formula, space group, system, functional, remark, result, experimental value
GaAsSe4, "P-42c, No. 112", -, HSE06+D3, -, calculated smallest valence-to-conduction band gap at the same k-point 2.127 eV, -
Ge3SSe2, "C2/m, No. 12", -, HISS+SOC, -, calculated smallest valence-to-conduction band gap at the same k-point 0.325 eV, -
Pt2Cl5F3, Cm, -, r²SCAN, -, calculated smallest valence-to-conduction band gap at the same k-point 0.913 eV, -
SrS3 (strontium trisulfide), "P-42_1m, No. 113", -, r²SCAN, -, calculated smallest valence-to-conduction band gap at the same k-point 1.900 eV, -
HgF, I4/mmm, -, HISS, -, calculated smallest valence-to-conduction band gap at the same k-point 4.231 eV, -
Sr2PbO4 (strontium orthoplumbate), "Pbam, No. 55", -, r2SCAN0+SOC, -, calculated smallest valence-to-conduction band gap at the same k-point 3.770 eV, "band gap = 1.75 eV (orthorhombic Pbam, powder, 300 K, UV-Vis diffuse reflectance)"
Al3BP3As, "Pmm2, No. 25", +1% biaxial strain in the (001) plane, ωB97X, -, calculated smallest valence-to-conduction band gap at the same k-point 6.099 eV, -
InTaSe4, P2/c, -, HSE06, doubtful, calculated smallest valence-to-conduction band gap at the same k-point 0.543 eV, -
RuIn3, "P4_2/mnm, No. 136", +2% biaxial strain in the (110) plane, HSE06, -, "calculated smallest valence-to-conduction band gap at the same k-point 0.916 eV; strain-induced change in total energy 9.884 meV atom⁻¹; average in-plane normal stress (+ tensile, − compressive) 3.451 GPa", -
Ba2ZrPbO6, "Fm-3m, No. 225", +1% uniaxial strain along [111], GLLB-SC, -, calculated smallest valence-to-conduction band gap at the same k-point 4.305 eV, -
CaMgTl2Cl6, R-3, -, HSE06, -, calculated smallest valence-to-conduction band gap at the same k-point 5.435 eV; direction-averaged hole mass m_h (harmonic mean) 1.858 m₀, -
Rb2TiBr4Cl2, "I4/mmm, No. 139", -, HSE12s, -, calculated smallest valence-to-conduction band gap at the same k-point 2.799 eV, -
CuAu-ordered GaAlN2, P-4m2, -, GW (G0W0@PBE), -, calculated smallest valence-to-conduction band gap at the same k-point 4.310 eV, -
Lu2Se3 (lutetium sesquiselenide), "C2/c, No. 15", -, HSE12, -, calculated smallest valence-to-conduction band gap at the same k-point 2.516 eV; total energy with respect to the R-3c structure 1.86 meV atom⁻¹, -
CsAg2RhF6, "R-3, No. 148", -, LDA, -, calculated smallest valence-to-conduction band gap at the same k-point 1.328 eV, -
ordered Mg0.25Hg0.75Se0.25Te0.75, "R3m, No. 160", -1.6% biaxial strain in the (0001) plane, HSE06, -, "calculated smallest valence-to-conduction band gap at the same k-point 0.175 eV; strain-induced change in total energy 4.144 meV atom⁻¹; average in-plane normal stress (+ tensile, − compressive) -1.251 GPa", -
IBr (iodine bromide), "P2_1/c, No. 14", at 4 GPa, HSE06+D3(BJ), -, calculated smallest valence-to-conduction band gap at the same k-point 2.477 eV, -
AgGaGeSeS3, "P1, No. 1", on the lattice of NaGaGeSeS3, PBEsol, -, calculated smallest valence-to-conduction band gap at the same k-point 1.418 eV, -
MgScGaO4, "Imma, No. 74", -, HSE06, -, calculated smallest valence-to-conduction band gap at the same k-point 4.782 eV, -
Hg2Te2Se3S, Cm, -0.75% biaxial strain in the (001) plane, CAM-B3LYP+SOC, -, calculated smallest valence-to-conduction band gap at the same k-point 3.519 eV, -
ordered Cd0.5Hg0.25Zn0.25S, "P-4m2, No. 115", on the lattice of Cd2HgZnSe4, HSE06, -, calculated smallest valence-to-conduction band gap at the same k-point 1.423 eV, -
LiCa2PSe, "P4/mmm, No. 123", -1.5% biaxial strain in the (001) plane, DD-r2SCANH, -, calculated smallest valence-to-conduction band gap at the same k-point 2.613 eV, -
alpha-tungsten(VI) chloride, -, at 2 GPa, rev-vdW-DF2, -, calculated smallest valence-to-conduction band gap at the same k-point 1.424 eV, -
MgZn4S4Te, R3m, on the lattice of CdZn4S4Te, HSE06, -, calculated smallest valence-to-conduction band gap at the same k-point 1.177 eV, -
Li4BaBi2, "R-3m, No. 166", -, WC, -, calculated smallest valence-to-conduction band gap at the same k-point 0.728 eV, -
CdZrN2, R-3m, -, N12-SX, -, calculated smallest valence-to-conduction band gap at the same k-point 3.362 eV, -
Ca2MgCrO6, "I4/m, No. 87", -, HSE06, -, calculated smallest valence-to-conduction band gap at the same k-point 1.724 eV, -
Ruddlesden-Popper Ba2SnO4, I4/mmm, -1% uniaxial strain along [001], mBEEF, -, calculated smallest valence-to-conduction band gap at the same k-point 3.747 eV, -
YAl3C3, P63/mmc, -, evGW@r2SCAN, -, calculated smallest valence-to-conduction band gap at the same k-point 1.717 eV, -
Y3Al2InN6, C2/m, -, optB86b-vdW, -, calculated smallest valence-to-conduction band gap at the same k-point 1.485 eV, -
ordered Ga1.5In0.5S3, "R3, No. 146", -, r2SCAN+D3(BJ), -, calculated smallest valence-to-conduction band gap at the same k-point 1.130 eV, -
MgNaAgSnS4, I-4, +0.8% uniaxial strain along [001], DD-RSH-CAM, -, calculated smallest valence-to-conduction band gap at the same k-point 3.340 eV, -